At the LDA level, Ca1 Li1 (#221) shows a density of states within about 0.2 eV of the Fermi level of 0.958 states/eV per atom and a mean Fermi velocity of 5.032 10⁵ m/s.

At the HSE level, K2ScSbTe3S (Pm) (+1.2% uniaxial strain along [001]) shows a calculated band gap of 1.92 eV.

Measurements on unstrained O3 Sn1 Sr1 (Pnma) find a volume of 13.07 Å³/atom (diffraction). At the PBEsol+D3 level, O3 Sn1 Sr1 (#63) (+1.6% axial strain in the [100] direction) shows a volume of 13.4 Å³ per atom.

At the GGA-PBEsol level, Cd1 La2 (#63) shows a volume of 30.8 Å³ per atom.